DFT results

compound	space group	system	measured	theory	average volume per atom [A^3/atom]
beta-Si3N4	#176	-	volume 10.39 Å³/atom (200 K, diffraction)	r²SCAN	10.4
TeO2	#19	-	volume 15.23 Å³/atom (diffraction)	r²SCAN	15.7
CsK2BiO4	I-42m	at 5 GPa	-	r2SCAN+D3(BJ)-ATM+SOC	19.6
Nb2IrCo3	R-3m	-	-	r²SCAN	13.3